First-principles data

crystal, symmetry, case, experimental value, functional, result
monoclinic AlIn₂GaN₄, "Cm, #8", periodic 1/1 multilayer, -, DFT (PBEsol), computed band gap Eg 0.7 eV
SrMnO3, P63/mmc, -, "SrMnO3 (4H hexagonal perovskite, P63/mmc): band gap = 2.5 eV (film, UV-Vis transmission)", WC, computed band gap Eg 0.0 eV
monoclinic Mg₂Zn₂S₃Se, "Cm, #8", periodic 4/4 multilayer, -, DFT (PBE), computed band gap Eg 2.2 eV
Pd2SnPtTe4, Pm, 1 + 1 superlattice, -, DFT (PBE), D(E) averaged from about 0.4 eV below to about 0.4 eV above EF 0.514 states/eV per atom
orthorhombic HfVAl₂Sb₂, "F222, #22", -, -, DFT (PBE), D(E) averaged from about 0.4 eV below to about 0.4 eV above EF 0.521 states/eV per atom
tetragonal BaGa₄, "I4/mmm, #139", -, volume = 22.48 Å³/atom (diffraction), PET-OMAD-S (machine-learned potential), mean atomic volume 22 A^3/atom
CdMgZn2S4, P3m1, -, -, revPBE, enthalpy of formation -0.9 eV atom⁻¹
trigonal ordered AlAs₀.₅P₀.₅, "P3m1, #156", periodic 3/3 multilayer, -, DFT (PBEsol), density 3.056 g/cm3; mean nearest-neighbor separation 2.404 Å; a-axis lattice constant 3.937 Å; c-axis length 19.41 Å; average nearest-neighbor distance around P (CN = 4) 2.393 Å; average nearest-neighbor distance around As (CN = 4) 2.440 Å
rhombohedral AlGaPAs, "R3m, #160", periodic 1/1 multilayer, -, WC, enthalpy of formation -0.4 eV atom⁻¹
MgSn2I6, P-31m, -, -, HSE06@PBE, computed band gap Eg 1.8 eV
orthorhombic ordered Nb₀.₅Ta₀.₅Si₂, "F222, #22", -, -, revPBE, D(E) averaged from about 0.4 eV below to about 0.4 eV above EF 0.314 states/eV per atom
Ga2AlAs3, P3m1, -, -, DFT (PBEsol), computed band gap Eg 0.7 eV